{"compound": "InAl4N2As3", "space_group": "I-4m2", "method": "r²SCAN", "elastic tensor component C33 [GPa]": 118.4, "elastic tensor component C44 [GPa]": 54.99, "Poisson's ratio (Voigt–Reuss–Hill average)": 0.301, "hardness (Vickers, empirical estimate) [GPa]": 6.923, "longitudinal sound velocity v_l (polycrystalline) [km/s]": 6.008, "v_t (polycrystal) [km/s]": 3.205}
{"compound": "Y3Sb2Te", "space_group": "P-3m1", "method": "r²SCAN", "elastic tensor component C33 [GPa]": 97.02, "elastic tensor component C44 [GPa]": 53.04, "Poisson's ratio (Voigt–Reuss–Hill average)": 0.243, "longitudinal sound velocity v_l (polycrystalline) [km/s]": 4.406, "v_t (polycrystal) [km/s]": 2.567, "elastic-constant Debye temperature T_D [K]": 273.4}
{"compound": "CrPt2Al4", "space_group": "R-3m", "method": "r²SCAN", "elastic tensor component C33 [GPa]": 304.5, "elastic tensor component C44 [GPa]": 80.47, "maximum atom-resolved spin moment [μ_B]": 3.272, "Poisson's ratio (Voigt–Reuss–Hill average)": 0.258, "longitudinal sound velocity v_l (polycrystalline) [km/s]": 5.716, "v_t (polycrystal) [km/s]": 3.265}
{"compound": "BaAu3Ni2", "space_group": "P6/mmm", "method": "PBEsol", "elastic tensor component C33 [GPa]": 198.3, "elastic tensor component C44 [GPa]": 60.12, "Poisson's ratio (Voigt–Reuss–Hill average)": 0.326, "longitudinal sound velocity v_l (polycrystalline) [km/s]": 3.761, "v_t (polycrystal) [km/s]": 1.911, "elastic-constant Debye temperature T_D [K]": 241.0}
{"compound": "hexagonal WC", "method": "HSE06", "elastic tensor component C33 [GPa]": 1070, "elastic tensor component C44 [GPa]": 342.2, "Poisson's ratio (Voigt–Reuss–Hill average)": 0.198, "longitudinal sound velocity v_l (polycrystalline) [km/s]": 7.363, "v_t (polycrystal) [km/s]": 4.520, "elastic-constant Debye temperature T_D [K]": 682.9, "experimental value": "C33 = 972 GPa (single crystal), C44 = 328 GPa (single crystal), Poisson's ratio = 0.194, longitudinal speed of sound = 7.04 km/s (ceramic, hot-pressed, 2.8 wt% W2C, about 1% porosity), transverse speed of sound = 4.4 km/s (ceramic, 98.5% dense, sound velocity measurement), Debye temperature = 493 K (calorimetric)"}
{"compound": "ScAgO2", "space_group": "P6_3/mmc", "system": "keeping the LuAgO2 lattice", "method": "PBEsol", "elastic tensor component C33 [GPa]": 232.7, "elastic tensor component C44 [GPa]": 23.31, "Poisson's ratio (Voigt–Reuss–Hill average)": 0.282, "longitudinal sound velocity v_l (polycrystalline) [km/s]": 5.157, "v_t (polycrystal) [km/s]": 2.840, "elastic-constant Debye temperature T_D [K]": 378.7}
{"compound": "RhCu2Al3", "space_group": "P-3m1", "method": "PBEsol", "elastic tensor component C33 [GPa]": 311.8, "elastic tensor component C44 [GPa]": 53.33, "Poisson's ratio (Voigt–Reuss–Hill average)": 0.321, "longitudinal sound velocity v_l (polycrystalline) [km/s]": 6.089, "v_t (polycrystal) [km/s]": 3.127, "elastic-constant Debye temperature T_D [K]": 443.8}
{"compound": "HfZr4Hg", "space_group": "P4/mmm", "method": "PBEsol", "elastic tensor component C33 [GPa]": 146.7, "elastic tensor component C44 [GPa]": 47.79, "Poisson's ratio (Voigt–Reuss–Hill average)": 0.341, "longitudinal sound velocity v_l (polycrystalline) [km/s]": 4.026, "v_t (polycrystal) [km/s]": 1.980, "elastic-constant Debye temperature T_D [K]": 237.5}
{"compound": "FeCo2Ni", "space_group": "P4/mmm", "method": "r²SCAN", "elastic tensor component C33 [GPa]": 239.9, "elastic tensor component C44 [GPa]": 144.6, "maximum atom-resolved spin moment [μ_B]": 2.946}
{"compound": "KHCl2", "space_group": "R-3m", "method": "r²SCAN", "elastic tensor component C33 [GPa]": 25.90, "elastic tensor component C44 [GPa]": 0.77, "Poisson's ratio (Voigt–Reuss–Hill average)": 0.438, "longitudinal sound velocity v_l (polycrystalline) [km/s]": 3.142, "v_t (polycrystal) [km/s]": 1.046, "elastic-constant Debye temperature T_D [K]": 113.2}
{"compound": "PbSnTe2", "space_group": "P4/mmm", "method": "r²SCAN", "elastic tensor component C33 [GPa]": 120.3, "elastic tensor component C44 [GPa]": 16.58, "Poisson's ratio (Voigt–Reuss–Hill average)": 0.233, "longitudinal sound velocity v_l (polycrystalline) [km/s]": 3.356, "v_t (polycrystal) [km/s]": 1.980, "elastic-constant Debye temperature T_D [K]": 202.4, "experimental value": "Pb0.50Sn0.50Te (alloy, NaCl type, Fm-3m): Debye temperature = 181.7 K (6.8e+19 carriers per cm³, from elastic constants)"}
{"compound": "Fe2P-type Pt2Ge", "method": "PBEsol", "elastic tensor component C33 [GPa]": 213.4, "elastic tensor component C44 [GPa]": 81.04, "Poisson's ratio (Voigt–Reuss–Hill average)": 0.409, "longitudinal sound velocity v_l (polycrystalline) [km/s]": 3.912, "v_t (polycrystal) [km/s]": 1.538, "elastic-constant Debye temperature T_D [K]": 209.4}